Q: What does DFT (r2SCAN) give for orthorhombic InAl3P3As (Pmm2) (external pressure of 3 GPa) (remark: without LO-TO splitting)?
A: The highest zone-center phonon is 464 cm⁻¹.

Task: estimate the MACE-MPA-0 (machine-learned potential) result for tetragonal Sr2IBr3 (P-4m2) (remark: without LO-TO splitting).
Answer: highest zone-center phonon 130 cm⁻¹

Q: What does DFT (r2SCAN) give for CaO2 (C2/c) (+1% uniaxial strain along [010]) (remark: without LO-TO splitting)?
A: The highest zone-center phonon is 892 cm⁻¹.

Task: estimate the DFT-PBEsol result for cubic ZrPdNiGa (F-43m) (remark: without LO-TO splitting).
Answer: highest zone-center phonon 200 cm⁻¹

Task: estimate the Stillinger-Weber (force field) result for trigonal Cd5Hg3S8 (P3m1) (biaxial ε∥ = -2%, (0001) plane) (remark: without LO-TO splitting).
Answer: highest zone-center phonon 388 cm⁻¹

Task: estimate the DFT-PBEsol result for tetragonal RhCu2Mg3 (P4/mmm) (remark: without LO-TO splitting).
Answer: highest zone-center phonon 318 cm⁻¹

Task: estimate the PET-OMat-S (machine-learned potential) result for trigonal Pb2SnSTe2 (P3m1) (+1.6% biaxial strain in (0001), no Poisson relaxation) (remark: without LO-TO splitting).
Answer: highest zone-center phonon 162 cm⁻¹

Q: What does DFT-PBEsol give for orthorhombic Al4P2AsSb (Amm2) (biaxial ε∥ = -0.75%, (001) plane) (remark: without LO-TO splitting)?
A: The highest zone-center phonon is 417 cm⁻¹.

Task: estimate the DFT-PBEsol result for tetragonal WRuAl2 (I4/mmm) (remark: without LO-TO splitting).
Answer: highest zone-center phonon 366 cm⁻¹

Task: estimate the DFT-PBEsol result for orthorhombic zinc metagermanate (ZnGeO3) (Amm2) ([010] axis strained uniaxially by +2.4%) (remark: without LO-TO splitting).
Answer: highest zone-center phonon 789 cm⁻¹

Task: estimate the PET-MAD-S 1.6 (machine-learned potential) result for B20 iron monosilicide (biaxial ε∥ = +3%, (001) plane) (remark: without LO-TO splitting).
Answer: highest zone-center phonon 450 cm⁻¹
As measured, unstrained FeSi (cubic B20, P213) has a highest zone-centre phonon of 454 cm⁻¹ (single crystal, 4 K, far-infrared reflectivity).

Task: estimate the DFT (r2SCAN) result for rhombohedral CdZn4O5 (R3m) (remark: without LO-TO splitting).
Answer: highest zone-center phonon 586 cm⁻¹